Calculated properties

Zr2TiSSe5 (Cm, #8), -1% uniaxial strain along [010] / r2SCAN+D3(BJ) / longest S–X distance (X = first-shell neighbor) 2.539 Å / mean strain normal to the load axis 0.214 %
ordered IrGe0.125Si0.875 (R3, #146) / PBEsol / cell volume per atom 13.4 Å^3/atom
Ca2ZrTiO6 (P4/mmm, #123) / SevenNet-l3i5 (machine-learned potential) / elastic tensor component C44 69.11 GPa / ν_VRH 0.278 / speed of sound (longitudinal, polycrystalline) 8.403 km s⁻¹ / transverse acoustic velocity vT in polycrystalline form 4.660 km s⁻¹ / elastic Debye temperature θD 655.8 K
K3TiF7 (P4/mbm, #127) / HSE06 / calculated band gap 5.07 eV
PbCdSSe (R3m) / LAK (remark: doubtful) / average electron effective mass 0.27 m_0
In7AlP3Sb5 (P3m1, #156), +2.4% biaxial strain in the (0001) plane / HSEsol / calculated band gap 0.00 eV
HfZrS2Se2 (Pm, #6), +1.6% uniaxial strain along [010] / HSE06@PBE / calculated band gap 1.28 eV
ordered Sn0.25Ge0.75 (P3m1, #156), -2.4% uniaxial strain along [0001] / PET-OMAD-S (machine-learned potential) / elastic strain energy 4.343 meV per atom / longitudinal stress in uniaxial tension (+) or compression (−) -2.271 GPa
SnMgO2 (Pm, #6), at 16 GPa / r2SCAN+D3(BJ) / a-axis lattice constant 4.579 Å / lattice parameter b 3.187 Å / unit-cell edge length c 10.48 Å / D_calc 5.727 g/cm3 / avg. NN distance rNN 1.975 Å / avg. NN distance at the Mg site (4 neighbors) 1.951 Å
GeSi2 (Imm2) / Tersoff (force field) (remark: without LO-TO splitting) / highest Γ-point phonon frequency 514 1/cm
SrMg2Al2 (Cm, #8) / revTPSS (remark: doubtful: it includes the strain energy of another functional's geometry) / formation energy -0.07 eV/atom
AgAu2Sn (F-43m, #216) / SCAN / formation energy 0.01 eV/atom
sederholmite (nickel monoselenide) / rev-vdW-DF2 (remark: doubtful) / energy difference ΔE with respect to the P4/nmm phase -44.94 meV per atom
CrCo2 (I4/mmm) / PBEsol / formation energy 0.09 eV/atom
SnSiTe (P4/nmm, #129), +2.4% biaxial strain in the (001) plane / rVV10 (remark: doubtful) / elastic strain energy 8.374 meV per atom
GeSiN2O (P2_1, #4), -1.2% biaxial strain in the (001) plane / PBE (remark: doubtful) / reciprocal of the direction-averaged inverse hole effective mass 1.870 m_0
AgCu2Bi (F-43m, #216) / PBEsol (remark: without LO-TO splitting) / highest Γ-point phonon frequency 120 1/cm
MgZn2-type ScOs2, +1% uniaxial strain along [1-100] / r²SCAN / D_calc 14.20 g/cm3 / avg. NN distance rNN 2.687 Å / minimum first-shell coordination distance d_min of Os 2.478 Å / longest Os–X distance (X = first-shell neighbor) 3.078 Å / mean strain normal to the load axis -0.385 %
NaCdHBr2 (Pmmm) / MACE-MPA-0 (machine-learned potential) / lowest zone-centre optic mode frequency (negative when imaginary) 36.68 1/cm
NiPt (R-3m, #166), at 1.5 GPa / PBEsol / a-axis lattice constant 2.673 Å / unit-cell edge length c 12.54 Å / D_calc 16.29 g/cm3 / avg. NN distance rNN 2.598 Å / shortest interatomic distance involving Pt 2.598 Å
paraelectric LiNbO3 (R-3c), at 8 GPa / PBEsol / cell volume per atom 10.1 Å^3/atom; vs measured: LiNbO3 (R-3c) at ambient pressure: volume = 10.29 Å³/atom (diffraction)
Ge3Si2C7 (Cm), +2.4% biaxial strain in the (100) plane / PBE / longest Ge–X distance (X = first-shell neighbor) 2.668 Å / strain perpendicular to the (100) plane 0.321 %
Ti2GeSiO8 (C2/m, #12) / PBEsol / cell volume per atom 9.5 Å^3/atom
InB5N3P3 (P-6m2, #187) / LDA (remark: doubtful: it includes the strain energy of another functional's geometry) / formation energy 0.39 eV/atom
Cu2ScAlO4 (P-3m1) / PBE (remark: without LO-TO splitting) / highest Γ-point phonon frequency 732 1/cm
Ti3VS5Se3 (P3m1, #156), on the lattice of Mo3VS5Se3 / PBE+D3(BJ) / DOS within ~0.4 eV of EF 0.493 states/eV per atom / electron spin polarization in an energy window around EF -1.49 % / largest atomic spin magnetic moment 0.734 μ_B
petedunnite (CaZnSi2O6), +1.5% shear strain between [100] and [010] / r²SCAN / reciprocal of the direction-averaged inverse hole effective mass 2.463 m_0 / elastic strain energy 0.444 meV per atom / shear stress σs 0.854 GPa
Ti3Pd3GeSi2 (P-62m), -3.6% biaxial strain in the (0001) plane / PBEsol / DOS within ~0.2 eV of EF 0.636 states/eV per atom / mean in-plane stress (negative in compression) -10.67 GPa
InAlO3 (R32, #155), R32 order with 88% unlike pairs / HSEsol (remark: doubtful: it includes the strain energy of another functional's geometry) / ΔE relative to the R32 ordered structure (75% unlike pairs) 24.22 meV per atom
Sr2HfTiO6 (I4/m) / r²SCAN (remark: doubtful) / reciprocal of the direction-averaged inverse hole effective mass 1.817 m_0
ordered W0.5Mo0.5O3 (Imma, #74), -0.5% biaxial strain in the (100) plane / PBEsol / elastic strain energy 1.240 meV per atom / mean in-plane stress (negative in compression) -2.157 GPa
TiNbVSi6 (P2, #3) / SevenNet-l3i5 (machine-learned potential) / lowest zone-centre optic mode frequency (negative when imaginary) 108.1 1/cm